Compound & Symmetry & Functional & Volume per atom [Å^3/atom] & measured \\
\hline
NiZr & I4/mmm, tetragonal & PBEsol & 15.8 & NiZr (Cmcm): volume 16.65 Å³/atom (diffraction) \\
Ba$_{3}$SrMg$_{2}$Si$_{4}$O$_{14}$ & Cm, monoclinic & r2SCAN & 14.9 & - \\
KHBr$_{2}$ & I4/mcm, tetragonal & r2SCAN & 27.7 & - \\
RbKCd2As2 & P-3m1 & PET-OMat-S (machine-learned potential) & 32.6 & - \\